Calculated properties

Crystal & Symmetry & System & lab value & Method & Remark & Result \\
\hline
TiSn$_{2}$S$_{6}$ & C2/m & two-dimensional (2D) nanosheet, 2-layer stack & - & AM05 & - & direction-averaged hole mass m$_{h}$ (harmonic mean) 0.300 m_0 \\
ordered Sr$_{0.5}$Ca$_{0.5}$Br$_{2}$(11-20) & R-3m & 5.2-Å-thick slab & - & PET-MAD-S 1.6 (machine-learned potential) & - & surface energy per unit area 0.20 J/m² \\
LaCuSb$_{2}$(100) & P4/nmm & 4.4-Å-thick slab & - & PBE+D3 & doubtful & density of states within about 0.2 eV of the Fermi energy 0.405 states/eV per atom \\
MgAl$_{2}$ & Cmmm & neutral Al monovacancy (site 2 of 3), Mg-rich limit, 36-atom supercell & - & DFT (PBEsol) & doubtful: it includes the strain energy of another functional's geometry & E$_{form}$ 0.77 eV \\
Li$_{4}$PCl(11-20) & R-3m & 8.4-Å-thick slab & - & DFT (PBEsol) & - & ionisation energy 3.98 eV \\
FeB-type YNi(001) & - & 10.8-Å-thick slab & - & DFT (PBE) & - & density of states within about 0.2 eV of the Fermi energy 0.637 states/eV per atom \\
sapphire (alumina) & - & (0001) facet, 6.5-Å-thick slab & Al2O3 (R-3c): mean surface energy = 1 J/m² (from equilibrium with liquid nickel, sessile drop) & DFT (PBEsol) & - & surface energy per unit area 1.67 J/m² \\
Ru$_{2}$CoSn & Fm-3m & - & - & DFT (PBE) & - & magnetic moment per atom 0.75 Bohr magnetons per atom \\
MoSSe & P-3m1 & two-dimensional (2D) nanosheet, 4-layer stack & MoSSe (P3m1): optical gap = 1.68 eV (film, 1 layer, photoluminescence) & LDA (VWN) & - & calculated band gap 0.58 eV \\
AlB$_{3}$N$_{4}$ & P-43m & - & - & GW (G0W0@PBE) & - & calculated band gap 5.11 eV \\
ordered TiW$_{0.5}$Mo$_{0.5}$Te$_{4}$ & P3m1 & P replacing Te (site 1 of 8), substituted fraction x = 1/24 & - & rev-vdW-DF2 & - & lattice parameter a 3.624 angstrom; c-axis lattice parameter 27.71 angstrom; ⟨d$_{NN}$⟩ (dopant site, 3-fold coordination) 2.426 angstrom; relative variation of the volume per atom 0.276 % \\
RuNiSi2 & P21 & (100) surface, 9.1 Å film & - & r2SCAN meta-GGA & doubtful: it includes the strain energy of another functional's geometry & surface energy per unit area 2.56 J/m² \\